Calculated properties

| Formula | Space group | Theory | Result | observed |
|---|---|---|---|---|
| As2 K2 O6 Zr1 | R3̄m | DFT (r2SCAN) | density ρ 3.98 g/cc; decomposition energy ΔE_d (compound minus competing phases) 41 meV/atom; cohesive energy of the solid 4.94 eV atom⁻¹ | - |
| cubic barium fluoride | - | optB86b-vdW | atomic volume 19.7 Å^3/atom | volume = 19.86 Å³/atom (diffraction) |
| Cl1 Hg1 I1 | I2₁2₁2₁ | DD-RSH-CAM with spin-orbit coupling | theoretical energy band gap 3.50 eV | - |
| Er2AlSi2 | Immm | DFT (r2SCAN) | atomic volume 19.6 Å^3/atom | volume = 19.56 Å³/atom (diffraction) |
| Bi1 O6 V1 Zn2 | P1̄ | DFT (r2SCAN) | atomic volume 13.0 Å^3/atom | - |
| Al1 O3 Rh1 | C2/m | hybrid DFT (HSE06) | theoretical energy band gap 3.38 eV | - |
| Cs2 Mg1 O4 Si1 | I4̄ | hybrid DFT (HSE06) | theoretical E_g^dir 5.99 eV | - |
| B1 Be1 Li4 Pt4 | P4/m | DFT (r2SCAN) | theoretical energy band gap 0.00 eV | - |
| 1T-palladium ditelluride | - | phonons alone in r²SCAN, at 300 K | mean free path of conduction electrons at 300 K with the r2SCAN meta-GGA 6.9 nm | - |
| B4 Cr1 Lu1 | Cmmm | DFT (LDA) | attenuation length at a wavelength of 30.4 nm from time-dependent DFT 12.7 nm; attenuation length at a wavelength of 58.4 nm from time-dependent DFT 9.3 nm; reflectivity at 30.4 nm (TDDFT) 2.06 %; reflectivity at 58.4 nm (TDDFT) 23.9 % | - |
| Al2 C4 Ti3 | R3̄m | DFT (r2SCAN) | B_0 207 GPa | - |
| yttrium borate | R3̄c | r²SCAN+rVV10 | net magnetization 0.00 Bohr magnetons per atom | - |